DFT results

FeCoAl$_{2}$ [P4/mmm, tetragonal], ordered P4/mmm structure with 33% unlike-atom pairs by BEEF-vdW -> calculated band gap 0.00 eV
Gd$_{2}$Rh$_{3}$Al [R-3m, rhombohedral] by rVV10+U -> volume 18.7 Å³/atom
Zn2GaBiO6 [R3] by r2SCAN meta-GGA -> formation energy -1.49 eV/atom
GeSiO$_{4}$ [P-42$_{1}$m, tetragonal], +1.6% (001) biaxial strain, out-of-plane dimension fixed by HSE06@PBE -> calculated band gap 4.73 eV
Tl$_{3}$Bi$_{3}$Te$_{5}$Se [Cm, monoclinic] by r2SCAN meta-GGA -> electron effective mass 0.13 m_e
MgGa$_{2}$GeN$_{4}$ [Pmm2, orthorhombic] by DFT (PBEsol) -> bulk modulus 165 GPa
Ni$_{4}$CuAl$_{3}$ [P4/mmm, tetragonal] by DFT (PBEsol) -> density of states within about 0.2 eV of the Fermi level 0.516 states/eV per atom
CrPt$_{4}$NiP [P4/mmm, tetragonal] by HSE06 hybrid DFT -> density of states within about 0.2 eV of the Fermi level 0.366 states/eV per atom, spin polarisation near the Fermi level 31.20 %, largest spin moment on one atom 3.365 μB
Au$_{4}$Hf$_{2}$Se$_{5}$S [Pm, monoclinic] by DFT (PBEsol) -> volume 23.9 Å³/atom
RbV2S2O [P4/mmm], on the lattice of CsV2S2O by r2SCAN meta-GGA -> mean distance to the nearest neighbour 2.435 Å, mean distance from the Rb site to its 22 nearest neighbours 3.914 Å
CoPd$_{3}$ [P6$_{3}$/mmc, hexagonal] by DFT (PBEsol) -> bulk modulus 204 GPa
MnTaMoIr [P-43m] by rVV10 -> bulk modulus 221 GPa
rhombohedral NaRhF₆ [R3̄, No. 148] by SevenNet-l3i5 (machine-learned potential) -> shear modulus (Hill average) 7.65 GPa, Young's modulus (Hill average) 18.01 GPa, elastic constant C11 15.94 GPa, elastic constant C12 -0.55 GPa, elastic constant C13 9.51 GPa, elastic constant C33 30.66 GPa
orthorhombic Zn₂AlNSe₂ [Cmc2₁, No. 36] by DFT (PBEsol) -> hole mass (harmonic mean over directions) 0.399 m_e, shear modulus (Hill average) 41.96 GPa, Young's modulus (Hill average) 109.6 GPa, Poisson's ratio (Hill average) 0.306, longitudinal speed of sound in a polycrystal 5.388 km/s
W$_{3}$CAs [Cmcm, orthorhombic] by PET-OMAD-S (machine-learned potential) (remark: without LO-TO splitting) -> highest zone-center phonon 856 cm-1
C$_{9}$H$_{9}$ClO$_{3}$ [P2$_{1}$, monoclinic], at a pressure of 1 GPa by RS-DDH -> calculated band gap 5.79 eV
Cs3ScF6 [Fm-3m] by HSE06 hybrid DFT -> onset of strong absorption (10 per μm) 9.609 eV, reflectance at 589 nm 3.573 %, refractive index at 589 nm 1.466, extinction coefficient at 589 nm 0.000, refractive index at 193 nm 1.564, extinction coefficient at 193 nm 0.000
Li$_{2}$CdSiS$_{2}$Se$_{2}$ [C2, monoclinic] by PET-MAD-S 1.6 (machine-learned potential) -> lowest optical phonon at the zone centre (negative if imaginary) 68.73 cm⁻¹
NbCr$_{3}$Al$_{2}$C$_{2}$ [P3m1, trigonal], -3% (0001) biaxial strain by r2SCAN meta-GGA -> energy relative to the unstrained cell 27.64 meV/atom, mean in-plane stress, positive in tension -13.00 GPa
Li$_{3}$InSc$_{8}$Ni$_{4}$ [I4/mmm, tetragonal] by DFT (PBEsol) -> formation energy -0.28 eV/atom
Pb2MgZnTe4 [Pm] by r2SCAN meta-GGA -> formation energy -0.54 eV/atom
Ti$_{6}$VCrMn$_{8}$ [I4/mmm, tetragonal] by r2SCAN meta-GGA -> bulk modulus 212 GPa
SrO$_{2}$ [Pnma, orthorhombic], +1.6% (001) biaxial strain by DFT (PBEsol) -> volume 17.2 Å³/atom [observed: unstrained SrO2 (I4/mmm): volume 13.76 Å³/atom (diffraction)]
Pt$_{4}$FeZn$_{3}$ [I4/mmm, tetragonal] by r2SCAN meta-GGA -> formation energy -0.55 eV/atom